DFT results

Compound & Theory & Lattice parameter a [Å] & Cell parameter along the b axis [Å] & c lattice constant [Å] & Unit-cell angle β [°] & lab value \\
\hline
dolerophanite (Cu$_2$O$_5$S) & optB86b-vdW & 9.349 & 6.343 & 7.669 & 122.19 & a = 9.37, b = 6.319, c = 7.639 Å (on the paper's own axes) \\